Zn5MgS4Te2 in Cm by HSE06 → calculated E_gap 2.00 eV
Al2Ta3Zr in Fmm2 by WC → calculated E_gap 0.00 eV
Al2PSb in I-42d by HSE06 → calculated E_gap 1.81 eV
PtBa3O4 in I4/mmm, +1% biaxial strain in the (001) plane, other dimensions held by HSE06 → calculated E_gap 3.03 eV
AlAg6Cd in P-6m2 by MS0 → calculated E_gap 0.00 eV
aluminum orthoniobate (AlNbO4) in Pnc2 by HSE06 → calculated E_gap 4.78 eV
CdSiS3 in R-3 by HSE06+D3 → calculated E_gap 2.35 eV
SnMg4SiO8 in F-43m by rMS-RPBEl → calculated E_gap 3.29 eV
NbAl2KO6 in R3 by OFR2 → calculated E_gap 3.06 eV
white tin (elemental tin), -1.2% biaxial strain in the (100) plane by PBEsol+SOC → calculated E_gap 0.00 eV; vs measured: unstrained Sn (I41/amd): band gap 0 eV (a metal, no gap)
TaRb2CsSe4 in I-42m, on the lattice of CsRb2TaPo4 by v2-sregTM → calculated E_gap 2.23 eV
NiAs-type MgTe in P63/mmc, -1.5% biaxial strain in the (11-20) plane by HSE06 → calculated E_gap 1.40 eV; vs measured: unstrained MgTe (F-43m): band gap 3.67 eV (2 K)
Cu2BeBrCl3 in Cm by GLLB-SC → calculated E_gap 4.51 eV
GaCuLaMg in F-43m by MS-B86bl → calculated E_gap 0.00 eV
CdMgGe2As4 in I-4 by r2SCAN0 → calculated E_gap 1.88 eV
B19 AuTi, -3% biaxial strain in the (100) plane, other dimensions held by HSE06 → calculated E_gap 0.00 eV
cesium sodium iron chloride double perovskite in Fm-3m, +0.75% shear strain between [001] and [110] by revTPSS → calculated E_gap 1.05 eV; vs measured: Cs2NaFeCl6 (Fm-3m): optical gap 2.1 eV (roughly, at room temperature, by optical absorption and photoluminescence, on a single crystal)
Cu3Au-type SnPd3, +1.5% biaxial strain in the (111) plane by PBEsol → calculated E_gap 0.00 eV
PbCuAsO4 in P-1 by r2SCAN+SOC → calculated E_gap 2.03 eV
K2Cs2OAt2 in I4/mmm by LDA → calculated E_gap 0.99 eV
Ca4RbP2As in P4/mmm by HSE06 → calculated E_gap 1.20 eV
ZrCu2Ni2Ga in Imm2, -1% biaxial strain in the (001) plane by HSE12 → calculated E_gap 0.00 eV
PbBiVO5 in P-1, -1.5% uniaxial strain along [001], other dimensions held by r2SCAN → calculated E_gap 3.08 eV
Al2SeSCl2 in P-1 by HSE06+D3 → calculated E_gap 4.75 eV